Computed values

Compound  Space group  System  Functional  Remark  Result  observed
cubic boron nitride  -  +3% biaxial strain parallel to (110), zero out-of-plane strain  GGA-PBE  -  directionally averaged hole effective mass (harmonic mean) 0.543 m_0  -
CsICl2  R-3m  -  r²SCAN  -  directionally averaged hole effective mass (harmonic mean) 1.475 m_0  -
rutile germanium oxide  P42/mnm, tetragonal  -  r²SCAN  -  directionally averaged hole effective mass (harmonic mean) 1.279 m_0  -
rhombohedral AlInN2  R3m, rhombohedral  +0.8% (0001) biaxial strain  r²SCAN  -  directionally averaged hole effective mass (harmonic mean) 0.412 m_0; strain-induced change in total energy 1.717 meV/atom; mean biaxial stress (tension positive) 2.756 GPa  -
fluorite cadmium(II) fluoride  Fm-3m, cubic  -  GLLB-SC  -  directionally averaged hole effective mass (harmonic mean) 1.042 m_0  -
MgZnO2  P4/mmm  +2.4% biaxial strain in the (001) plane, other dimensions held  GGA-PBE  -  directionally averaged hole effective mass (harmonic mean) 0.769 m_0  -
wurtzite zinc(II) sulfide  P63mc, hexagonal  under 2.5 GPa  GGA-PBEsol  -  directionally averaged hole effective mass (harmonic mean) 0.445 m_0; Voigt–Reuss–Hill shear modulus 33.37 GPa; Young's modulus (Voigt–Reuss–Hill average) 89.06 GPa; C11 136.8 GPa; C12 71.35 GPa  ZnS (P63mc) at ambient pressure: hole mass = 1.4 m_e (along c, top), shear modulus = 33.3 GPa (single crystal), Young's modulus = 87.3 GPa (single crystal), C11 = 122 GPa (single crystal, ultrasonic), C12 = 60 GPa (single crystal, ultrasonic)
rock-salt calcia  -  -  GLLB-SC  -  directionally averaged hole effective mass (harmonic mean) 0.812 m_0  -
cubic aluminium antimonide (AlSb)  F-43m, cubic  under uniaxial strain of +1.5% in the [111] direction  GGA-PBEsol  -  directionally averaged hole effective mass (harmonic mean) 0.171 m_0; Voigt–Reuss–Hill shear modulus 29.10 GPa; Young's modulus (Voigt–Reuss–Hill average) 73.51 GPa; strain-induced change in total energy 1.888 meV/atom; σ (uniaxial, tension positive) 1.354 GPa  unstrained AlSb (F-43m): hole mass = 0.4 m_e (mean value), shear modulus = 33 GPa (polycrystal, 298 K); unstrained AlSb (zincblende, F-43m): Young's modulus = 79.4 GPa (isotropic polycrystal average)
antiperovskite K3BrO  -  in the K3AuO lattice  GGA-PBE  -  directionally averaged hole effective mass (harmonic mean) 1.293 m_0  -
trigonal Mg2CaAs2  P-3m1, trigonal  in the CaMg2Sb2 lattice  GLLB-SC  -  directionally averaged hole effective mass (harmonic mean) 0.322 m_0  -
rock-salt sodium iodide  -  under 1 GPa  r²SCAN  -  directionally averaged hole effective mass (harmonic mean) 0.783 m_0  -
T2-Al2MgC2  -  under 4 GPa  PW91  -  directionally averaged hole effective mass (harmonic mean) 0.622 m_0  -
tetragonal ZnSr2N2  I4/mmm, tetragonal  +2.25% biaxial strain parallel to (001), zero out-of-plane strain  GGA-PBEsol  doubtful  directionally averaged hole effective mass (harmonic mean) 0.789 m_0  -
wurtzite aluminium nitride  P63mc, hexagonal  under 1.5 GPa  GGA-PBE  -  directionally averaged hole effective mass (harmonic mean) 0.656 m_0  -
rhombohedral ScLiS2  R-3m, rhombohedral  under 8 GPa  GGA-PBEsol  -  directionally averaged hole effective mass (harmonic mean) 0.643 m_0  -
α-potassium hydrogen fluoride  I4/mcm, tetragonal  -  LDA  doubtful  directionally averaged hole effective mass (harmonic mean) 4.382 m_0  -
rock-salt SrS  Fm-3m  -  GGA-PBE  -  directionally averaged hole effective mass (harmonic mean) 0.523 m_0  -
VCoSi  F-43m  -  LDA  -  directionally averaged hole effective mass (harmonic mean) 0.628 m_0  -
hexagonal ZnKAs  P-6m2, hexagonal  -  SCAN  -  directionally averaged hole effective mass (harmonic mean) 0.170 m_0  -
CdBeSSe  P3m1  -  LDA  -  directionally averaged hole effective mass (harmonic mean) 0.444 m_0  -
trigonal ZnBeS2  P3m1, trigonal  -  GGA-PBEsol  -  directionally averaged hole effective mass (harmonic mean) 0.548 m_0; Voigt–Reuss–Hill shear modulus 44.53 GPa; Young's modulus (Voigt–Reuss–Hill average) 113.9 GPa; C11 142.6 GPa; C12 57.38 GPa  -
zinc-blende ZnSe  F-43m, cubic  +0.75% (001) biaxial strain  GGA-PBEsol  -  directionally averaged hole effective mass (harmonic mean) 0.212 m_0; Voigt–Reuss–Hill shear modulus 28.68 GPa; Young's modulus (Voigt–Reuss–Hill average) 74.89 GPa; strain-induced change in total energy 0.390 meV/atom; Hill-averaged Poisson ratio 0.305  unstrained ZnSe (F-43m): shear modulus = 28.5 GPa (polycrystal), Young's modulus = 67.2 GPa (polycrystal, 298 K, chemical vapour deposited); unstrained ZnSe (sphalerite, F-43m): Poisson's ratio = 0.28 (CVD material); unstrained ZnSe (zincblende, F-43m): hole mass = 0.6 m_e
rhombohedral MgGeO2  R-3m, rhombohedral  -  LDA+U  -  directionally averaged hole effective mass (harmonic mean) 0.515 m_0  -